{"compound": "CdBr2", "space_group": "#166", "method": "HSE06", "calculated bandgap [eV]": 4.07}
{"compound": "YAP (YAlO3)", "method": "DD-r2SCANH with spin-orbit coupling", "calculated bandgap [eV]": 8.64}
{"compound": "Sr2CaTeO6", "space_group": "#148", "method": "r2SCAN", "calculated bandgap [eV]": 4.34, "experimental value": "Sr2CaTeO6 (monoclinic double perovskite, P21/c): band gap 3.75 eV (ceramic, UV-vis diffuse reflectance)"}
{"compound": "NaBaP7", "space_group": "#11", "method": "HSE06", "calculated bandgap [eV]": 2.32}
{"compound": "KHgSbS3", "space_group": "P21/c", "method": "HSE06", "calculated bandgap [eV]": 2.11}
{"compound": "tetragonal LaOF", "method": "DD-r2SCANH with spin-orbit coupling", "calculated bandgap [eV]": 7.72}
{"compound": "Cs7Li2Si2O8", "space_group": "#2", "method": "PBE", "calculated bandgap [eV]": 0.00}
{"compound": "KCu4Sb2", "space_group": "#166", "method": "r2SCAN", "calculated bandgap [eV]": 0.00}
{"compound": "K3AlH6", "space_group": "#14", "method": "HSE06", "calculated bandgap [eV]": 4.04}
{"compound": "Li2Er8H8S9", "space_group": "P63/mmc", "method": "r2SCAN", "remark": "4f levels left out", "calculated bandgap [eV]": 2.11}
{"compound": "CaMgSi", "space_group": "Pnma", "method": "PBEsol", "calculated bandgap [eV]": 0.00, "experimental value": "band gap 0.26 eV (photoemission)"}
{"compound": "2H-CuGaO2", "space_group": "#194", "method": "HSE06", "calculated bandgap [eV]": 2.50, "experimental value": "CuGaO2 (delafossite): optical gap 3.6 eV (direct absorption edge)"}
{"compound": "FeSbS", "space_group": "#14", "method": "HSE06", "calculated bandgap [eV]": 1.35}
{"compound": "TiS3", "space_group": "#11", "method": "vdW-DF-cx", "calculated bandgap [eV]": 0.23, "experimental value": "band gap 1.3 eV"}
{"compound": "BeNiF6", "space_group": "#1", "method": "HSE06", "calculated bandgap [eV]": 3.39}
{"compound": "Ti2Ge2SbS", "space_group": "#129", "method": "r2SCAN", "calculated bandgap [eV]": 0.00}